When Rb2Mg8YLuSb8 [C2/m] is calculated with HSE06@PBE, the calculated band gap is 0.81 eV.

When NaLi3Cu4O4 [Imm2] is calculated with DFT (r2SCAN), the volume is 12.4 Å³/atom.

When a neutral Al monovacancy (VAl) (site 3 of 5) in NbMoAl10 [P312] (36-atom cell, from the pure elements) is calculated with PET-MAD-S 1.6 (machine-learned potential), the formation energy is 1.93 eV.

When a free-standing 2D crystal of NbWS4 [C2/m] (2 layers) is calculated with PBE+D3(BJ), the work function is 5.89 eV.

When the (010) face of In2GaAlN4 [Cm] (5.0 Å film) is calculated with HSE06@PBE, the calculated smallest direct gap is 1.594 eV.

We ran DFT (r2SCAN) on a neutral Ti vacancy in TiNbCN [P-1] (32-atom cell) and found that its density of states within about 0.4 eV of the Fermi level is 0.298 states/eV per atom.

When the (10-10) face of ZnO (8.4 Å film) is calculated with DFT-PBEsol, the electron affinity is 4.85 eV. As measured, it has an electron affinity of 4.6 eV (single crystal, (10-10) face, sputtered and annealed, extrapolated to time zero after annealing, ARUPS).

When AsP [C2] is calculated with HSEsol, the calculated band gap is 0.00 eV. As measured, AsP (alloy, Cmce) has a band gap of 0.23 eV (FTIR absorption).